GeBiSb3Te7 (space group P3m1), neutral V(Te) (site 5 of 7), 36-atom cell, from the pure elements by rev-vdW-DF2 (remark: doubtful) → formation energy 1.91 eV
PtCuAl3(11-20) slab (space group P3m1), 4.2 Å film by LDA → work function 4.62 eV
ThOSe (space group P4/nmm) by LDA (remark: doubtful: it includes the strain energy of another functional's geometry) → formation energy -3.17 eV/atom
monoclinic indium monoselenide (space group C2/m), two-dimensional crystal, 2 layers by HSE06@PBE → computed smallest direct gap 2.300 eV [measured: bulk InSe (rhombohedral, R3m): smallest direct gap = 1.35 eV]
zinc-blende scandium mononitride(110) slab, 8.6 Å film by r²SCAN → computed band gap 1.76 eV [measured: bulk ScN (Fm-3m): band gap = 0.9 eV]
ordered Mg0.25Zn0.75O(010) slab (space group Cm), 4.9 Å film by SevenNet-l3i5+D3(BJ) (machine-learned potential) → surface energy 1.33 J/m2
ordered CdS0.25Se0.75 (space group Cm), neutral Se(S), 32-atom cell, from the pure elements by GGA-PBEsol → formation energy 0.13 eV
indium bismuthide, thin (100)-oriented layer, about 10 Å thick, with Sb for the outermost Bi by GGA-PBE → density of states within about 0.2 eV of the Fermi level 0.348 states/eV per atom
La2FeO2S2 (space group C2/m) by GGA-PBEsol → shortest distance between two atoms 1.915 Å
Ca2In (space group Pnma), (010) surface, 10.6 Å film by GGA-PBEsol (remark: doubtful) → density of states within about 0.2 eV of the Fermi level 0.890 states/eV per atom
HfSnO4(010) slab (space group Pnc2), 9.8 Å film by GGA-PBE → ionization potential 7.61 eV
Sc2GaAl3N6 (space group Cm) by GGA-PBEsol → hole mass (harmonic mean over directions) 4.143 m_e, shear modulus (Hill average) 70.18 GPa, Young's modulus (Hill average) 185.6 GPa, highest zone-centre vibration of the computed cell 695.0 cm⁻¹, energy of mixing from GaAlN2 and ScAlN2 in the R3m structure 15.23 meV/atom, Poisson's ratio (Hill average) 0.322
rock-salt NaF (space group Fm-3m) by r²SCAN → volume 11.9 Å³/atom [measured: volume = 12.44 Å³/atom (303 K, diffraction)]
GaAlO3(0001) slab (space group R-3), 4.5 Å film by MACE-MPA-0+D3(BJ) (machine-learned potential) → surface energy 1.47 J/m2
ordered Cs0.5Rb0.5, thin (010)-oriented layer, about 13 Å thick (on the ordered crystal's own axes) by GGA-PBEsol → computed band gap 0.00 eV
Lu2TaNbO8 (space group P2) by HSE06@PBE → computed widest gap near the Fermi level 5.638 eV, computed gap between filled and empty levels 5.638 eV
antifluorite Rb2S (space group Fm-3m), (111) surface, 13.6 Å film by PBE+D4 → electron affinity 1.01 eV
dipotassium disulfide (space group P-62m), Br(S) (site 2 of 2), 8.33% Br by GGA-PBEsol (remark: doubtful: the moment doesn't fit the electron count, so bands are partly filled on this k-mesh) → net spin moment of the cell 0.794 μB, largest spin moment on one atom 0.397 μB
ordered Hg0.2Mg0.8S (space group Cm), Br(S) (site 2 of 5), 1 in 15 by r²SCAN → lattice constant a 7.020 Å, lattice constant b 4.053 Å, lattice constant c 16.94 Å, mean distance from the doped site to its 4 nearest neighbours 2.897 Å, change in volume per atom 2.565 %
LaCuSb2 (space group P4/nmm), (100) surface, 6.6 Å film by PET-OMAD-S (machine-learned potential) → surface energy 0.76 J/m2
ordered GeS0.2Te0.8(010) slab (space group Cm), 6.2 Å film by HSE06@PBE → electron affinity 4.13 eV
BaFe2S3(110) slab (space group Cmcm), 6.6 Å film by MACE-MPA-0 (machine-learned potential) → surface energy 0.31 J/m2
Mg2HgZn3O6 (space group C2) by GGA-PBEsol → density 5.925 g/cm³, mean distance to the nearest neighbour 1.991 Å, lattice constant a 10.38 Å, lattice constant b 4.677 Å, lattice constant c 6.581 Å, β of the conventional cell 108.2 °
TlAs(110) slab (space group F-43m), 6.7 Å film by GGA-PBE → mean distance to the nearest neighbour 2.732 Å, distance between the film's outermost nuclei 4.967 Å, shortest distance between two atoms 2.715 Å
Ga3Al2P2As3(11-20) slab (space group R3m), 4.0 Å film by SCAN → ionization potential 5.71 eV
FeB-type TiSi (space group Pnma), Bi substituting for Si, 1 in 16 by RPBE → density of states within about 0.4 eV of the Fermi level 0.453 states/eV per atom
Sn3TeSe5, sheet by GGA-PBE (remark: doubtful) → ionization potential 5.91 eV
6H-zinc sulphide, neutral V(S) (site 1 of 3), 36-atom cell, Zn-rich by GGA-PBE → formation energy 1.94 eV
alpha-quartz germania (space group P3221) by RPBE → volume 14.9 Å³/atom [measured: volume = 13.53 Å³/atom (diffraction)]
copper(111) slab, 4.2 Å film by GGA-PBEsol → work function 4.90 eV [measured: work function = 4.94 eV (fcc, (111) face, photoemission spectral width with He I)]
MoNbN2 (space group P-6m2), neutral Nb(Mo), 36-atom cell by GGA-PBE → density of states within about 0.4 eV of the Fermi level 0.426 states/eV per atom
TiMoN2(11-20) slab (space group P-6m2), 5.2 Å film by r²SCAN (remark: doubtful: it includes the strain energy of another functional's geometry) → surface energy 1.55 J/m2